DFT results

Q: What does r2SCAN give for the (112) surface of LiFe2Ir4Ga (P4/mmm)?
A: The surface energy is 2.30 J/m².

Task: estimate the r2SCAN result for iron pyrite (FeS2).
Answer: ΔHf -0.51 eV atom⁻¹
Experiment gives it a formation enthalpy of -175 kJ/mol (give or take 0.021, by drop solution calorimetry).

Task: estimate the r2SCAN result for a V_{Bi}⁰ center in BiLaO2Se (P4/mmm) (Bi-rich regime).
Answer: formation energy 3.34 eV

Task: estimate the G0W0 with the Bethe-Salpeter equation (from r2SCAN) result for Ac4O3I4 (Pmm2) (remark: estimated for the indirect exciton, with the direct one at 1.51 eV).
Answer: calculated optical gap E_opt from G_0W_0 plus the Bethe-Salpeter equation 0.97 eV

Q: What does r2SCAN+rVV10 give for F3NbO3Se (P3)?
A: The total magnetic moment per atom is 0.00 μB/atom.

Task: estimate the r2SCAN+rVV10 result for In (I-43d).
Answer: V/N 25.8 A^3/atom
Measurements on In (I4/mmm) find a volume of 26.02 Å³/atom (diffraction).

Task: estimate the r2SCAN+rVV10 result for the O12SW3(1 0 0) surface (P21/c).
Answer: ionisation energy I at the semilocal level 9.63 eV and electron affinity χ from a semilocal functional 8.04 eV

Q: What does r2SCAN give for the CuGe2Ni7Si2(1 0 0) surface (Pm) (remark: on the Cu side of (100), with the saddle 0.26 eV below the gas)?
A: The Ea(H2(g) dissociative adsorption, r2SCAN) is 0 eV.

Q: What does HSE06 give for MgZnAl2As2Te2 (Pmc21)?
A: The calculated Eg^dir is 2.25 eV and the calculated Eg (with SOC) is 2.05 eV.

Q: What does RPA on RPBE's orbitals, for r2SCAN+rVV10's lowest face give for Th3PaC4 (P4/mmm)?
A: The surface energy in the random phase approximation is 1.22 J/m².

Q: What does r2SCAN+rVV10 give for the CaMo2O12P2Si(1 1 1) surface (C2/c)?
A: The surface energy is 0.99 J/m².

Task: estimate the r2SCAN result for Ruddlesden-Popper Ca4O10Ti3.
Answer: total magnetic moment per atom 0.00 μB/atom

Task: estimate the r2SCAN+rVV10 result for MoPo2 (P63/mmc).
Answer: ρ_calc 10.20 g cm⁻³, energy relative to competing phases 68 meV atom⁻¹ and cohesion energy 3.61 eV atom⁻¹

Q: What does r2SCAN give for Al8Fe5 (I-43m)?
A: The V/N is 13.2 A^3/atom.

Task: estimate the r2SCAN result for Ba2F18Na3Th3 (Im-3m).
Answer: V/N 15.2 A^3/atom

Q: What does r2SCAN give for Cs2Cu10Na10Pt13 (C2/m)?
A: The ρ_calc is 9.17 g cm⁻³, the energy relative to competing phases is 25 meV atom⁻¹, the cohesion energy is 3.82 eV atom⁻¹ and the electronic density of states at the Fermi level N(EF) is 0.26 per eV per atom.

Q: What does r2SCAN give for GeSi2O6 (Pnma)?
A: The ρ_calc is 4.87 g cm⁻³, the energy relative to competing phases is 147 meV atom⁻¹ and the cohesion energy is 5.80 eV atom⁻¹.

Q: What does r2SCAN give for a dilute Cu solute in PaB2C (Cmmm)?
A: The solution enthalpy ΔH_sol of copper is 2.03 eV, the solution enthalpy ΔH_sol of Cu at the solid solubility limit is 2.03 eV, the relaxation volume of the Cu solute is 8.7 Å^3 and the solution enthalpy difference (at saturation minus from the element) is 0.00 eV.

Q: What does r2SCAN give for Be3HMg2O13P3 (Ccc2)?
A: The calculated Eg^dir is 5.88 eV.

Q: What does HSE06 give for O13W4 (P1)?
A: The calculated band-gap energy is 3.55 eV.

Q: What does r2SCAN+rVV10 give for CdCl5Tl3 (C2/m)?
A: The B0 is 23 GPa.

Task: estimate the r2SCAN result for Ir8Lu5Sc5Si20 (Amm2).
Answer: modulus of rigidity (G) 64 GPa and Young's modulus 167 GPa

Task: estimate the G0W0 with spin-orbit coupling result for CsBeSiH5 (C2/m).
Answer: calculated band-gap energy 5.93 eV

Task: estimate the r2SCAN+rVV10 result for As7BiGa8 (F-43m).
Answer: calculated band-gap energy 0.28 eV